{"formula": "V2MoCr", "sg": "#71", "xc": "r2SCAN+rVV10", "calculated band gap [eV]": 0.00}
{"formula": "beta-silicon nitride", "case": "-0.75% uniaxial deformation along [11-20]", "expt.": "unstrained Si3N4 (amorphous): band gap = 5.0 eV (approximate value)", "xc": "r2SCANh", "calculated band gap [eV]": 5.73}
{"formula": "Ba4Bi3SbO10", "sg": "#1", "xc": "hybrid DFT (HSE06)", "calculated band gap [eV]": 3.09}
{"formula": "hexagonal lanthanum oxide", "case": "+5.4% shear, axes [1-100] and [0001]", "expt.": "unstrained La2O3 (P-3m1): band gap = 6.0 eV (indirect, approximate)", "xc": "sX-LDA", "calculated band gap [eV]": 4.92}
{"formula": "V9Ti2Re", "sg": "#65", "xc": "HSE03", "calculated band gap [eV]": 0.00}
{"formula": "HfTa3Rh4", "sg": "#8", "case": "+1.6% biaxial strain in (001), no Poisson relaxation", "xc": "optB86b-vdW", "calculated band gap [eV]": 0.00}
{"formula": "B3PAsSb", "sg": "#156", "case": "-2.25% (0001) biaxial strain", "xc": "hybrid DFT (HSE06)", "calculated band gap [eV]": 0.82}
{"formula": "wurtzite gallium arsenide", "case": "-3% (11-20) biaxial strain", "expt.": "unstrained GaAs (F-43m): band gap = 1.4 eV (300 K)", "xc": "TPSSh", "calculated band gap [eV]": 1.00}
{"formula": "Ti5Ru3", "sg": "#123", "xc": "HISS", "calculated band gap [eV]": 0.00}
{"formula": "Cd4SnSe5", "sg": "Imm2", "xc": "BEEF-vdW", "calculated band gap [eV]": 0.94}
{"formula": "Ga5AlP6", "sg": "#157", "case": "lattice fixed to that of Ga5AlAs6", "xc": "r2SCAN-L", "calculated band gap [eV]": 1.25}
{"formula": "Ga5SbAs4", "sg": "I-4", "xc": "hybrid DFT (HSE06)", "calculated band gap [eV]": 1.11}
{"formula": "ThTl2F6", "sg": "#189", "xc": "DD-r2SCANH", "calculated band gap [eV]": 6.12}
{"formula": "InGa2AlP4", "sg": "#160", "xc": "vdW-DF", "calculated band gap [eV]": 0.74}
{"formula": "orthorhombic osmium diboride", "sg": "#59", "case": "+2% biaxial strain in (001), no Poisson relaxation", "expt.": "unstrained OsB2 (orthorhombic, Pmmn): band gap = 0 eV (metallic, no gap)", "xc": "HSEsol", "calculated band gap [eV]": 0.00}
{"formula": "brownmillerite Sr2In2O5", "case": "+2.4% (100) biaxial strain", "xc": "hybrid DFT (HSE06)", "calculated band gap [eV]": 2.33}